Ga2S3 in Cm by PET-MAD-S 1.6 (machine-learned potential) → formation enthalpy -0.84 eV atom⁻¹; vs lab value: Ga2S3 (Cc): formation enthalpy -516.3 kJ/mol, or -1.07 eV/atom (298 K)
F1 S1 Sc1 in P4/nmm, tetragonal by PBEsol → volume 13.4 Å^3/atom
Ga1 In1 Te2 in P3m1, trigonal by TASK → calculated lowest direct band-gap energy E_dir 1.168 eV
Mo5 W1 in P-3m1, trigonal by PET-OMat-S (machine-learned potential) → volume 15.9 Å^3/atom
Ga1 Ni1 Ta1 in P-62m, hexagonal by MS-B86bl → calculated E_g 0.00 eV
Au1 P2 Zr6 in P-62m, hexagonal by MS2 → calculated E_g 0.00 eV
Ba3 La1 O4 in I4/mmm, tetragonal by r2SCAN → volume 20.0 Å^3/atom
Sc1 Y1 Zn4 in C2/m, monoclinic by r2SCAN → formation enthalpy -0.24 eV atom⁻¹
CsRbI2 in P4/mmm by PBEsol → formation enthalpy -1.66 eV atom⁻¹
Si3 Sn1 in Cm, monoclinic by PBEsol → lowest q = 0 optical phonon frequency ν_opt (minus sign if imaginary) 53.31 1/cm
Mg6Ga3Si2Ge in C2 by AM05 (remark: doubtful: it includes the strain energy of another functional's geometry) → enthalpy of mixing ΔH_mix from the Amm2 end members Mg2GaSi and Mg2GaGe 0.280 meV/atom
Ca2MgTeO6 in C2/m by PBEsol → Debye temperature from elastic constants 559.1 K
Cd8 S6 Se1 Te1 in R3m, rhombohedral by r2SCAN (remark: doubtful: the gap is so narrow that the bands may be crossed or inverted) → calculated E_g 0.12 eV
Li2 Nb2 S1 Se3 in P3m1, trigonal by LDA → formation enthalpy -1.26 eV atom⁻¹
As2 Pd1 Pt2 in R-3m, rhombohedral by TPSS → calculated E_g 0.00 eV
Ga1 In1 Se1 Te1 in P3m1, trigonal, -1.5% biaxial strain in the (0001) plane by HSE06+D3 → calculated lowest direct band-gap energy E_dir 1.040 eV, E(ε) − E(0) 3.902 meV/atom, ⟨σ_∥⟩ (tension positive) -1.397 GPa
K2NiF4-type dicalcium silicate, -1% biaxial strain in the (100) plane by rigid-ion Morse (force field) → E(ε) − E(0) 1.633 meV/atom, ⟨σ_∥⟩ (tension positive) -2.402 GPa
PbCd2SeS2 in Cm by HSE06 → calculated E_g 2.57 eV
delafossite silver indium oxide by HSE06 → lowest q = 0 optical phonon frequency ν_opt (minus sign if imaginary) 81.71 1/cm
C3 Nb1 Ti5 in P31m, trigonal by GFN1-xTB (tight binding) → volume 11.9 Å^3/atom
YCuTe2O8 in P-1 by MACE-MPA-0 (machine-learned potential) (remark: doubtful: it relaxed to a cell whose proportions differ from the given one's by over 8%) → Voigt–Reuss–Hill shear modulus 43.19 GPa, aggregate Young's modulus Y (VRH) 111.3 GPa, ν_H 0.289, longitudinal acoustic velocity (polycrystalline average) 5.152 km/s, transverse wave speed c_T in a polycrystalline solid 2.807 km/s, Debye temperature from elastic constants 391.3 K
Mg1 Mo1 N2 in P63/mmc, hexagonal, at 3 GPa by r2SCAN → unit-cell parameter a 2.901 Å, cell length c 10.48 Å, mass density 6.449 g/cc, mean nearest-neighbor separation 2.120 Å, minimum first-shell distance around Mo 2.114 Å, largest Mo–ligand distance in the first coordination shell 2.114 Å; vs lab value: Mg1 Mo1 N2 (P63/mmc) at ambient pressure: a = 2.911, c = 10.55 Å (298 K, diffraction)
S2 Se1 Sr5 Te2 in C2/m, monoclinic by r2SCAN (remark: doubtful) → electron effective mass m* 0.40 mₑ
Ir3Zn in P4/mmm by PBEsol → lowest q = 0 optical phonon frequency ν_opt (minus sign if imaginary) 104.8 1/cm
Mg3N2 (magnesium nitride) in R-3c, rhombohedral by LDA (remark: doubtful: it includes the strain energy of another functional's geometry) → formation enthalpy -1.01 eV atom⁻¹; vs lab value: Mg3N2 (cubic, Ia-3): formation enthalpy -461 kJ/mol, or -0.956 eV/atom
Mn3VSe8 in P-3m1 by r2SCAN+rVV10 → volume 20.8 Å^3/atom
LuSb2O4Cl in P4/mmm by PBEsol → static dielectric constant κ 34.6
Cu1 In1 Sn2 in P4/mmm, tetragonal by SCAN → formation enthalpy 0.29 eV atom⁻¹
post-perovskite calcium ruthenium trioxide by LDA (remark: doubtful: a missing or small moment may come from starting with too little spin, or none) → DOS near E_F (about ±0.4 eV) 0.717 states/eV per atom
Fe1 Ga1 Rh1 Zr1 in F-43m, cubic, at 9 GPa by HSE06 → volume 13.9 Å^3/atom
tetragonal CHN, at 6 GPa by HSE06+D3 → lowest q = 0 optical phonon frequency ν_opt (minus sign if imaginary) 309.0 1/cm
In1 Rb1 S2 in R-3m, rhombohedral by PBEsol → static dielectric constant κ 13.0